compound & symmetry & experiment & theory & bulk modulus B [GPa] \\
\hline
BaMg6Zn2 & No. 123 & - & DFT (r2SCAN) & 37 \\
Ga2BiP & No. 122 & - & DFT (r2SCAN) & 61 \\
YTaGe & P4/nmm & - & DFT (LDA) & 123 \\
VO2(B) & C2/m & VO2 (C2/m): bulk modulus = 129.1 GPa (nanostructure, X-ray diffraction in a diamond anvil cell) & r²SCAN+U+rVV10 & 185 \\
Sc3InO & No. 221 & - & r²SCAN+rVV10 & 109 \\
CdBeSe2 & I-42d & - & r²SCAN+rVV10 & 66 \\
Ru2AlGe & No. 225 & - & DFT (r2SCAN) & 234 \\
GdCuW2O8 & P-1 & - & r²SCAN+U & 103 \\